Simulation summary

When Na<sub>2</sub>TiF<sub>6</sub> in P321, trigonal is calculated with r²SCAN+rVV10, the cell volume per atom is 13.4 A^3/atom. In the lab, Na2TiF6 (P-3m1) shows a volume of 13.93 Å³/atom (diffraction).

When Nb4FeSi in P4/mcc is calculated with DFT (PBE), the spin polarization of the current (negative for minority spin) is 0.0 %.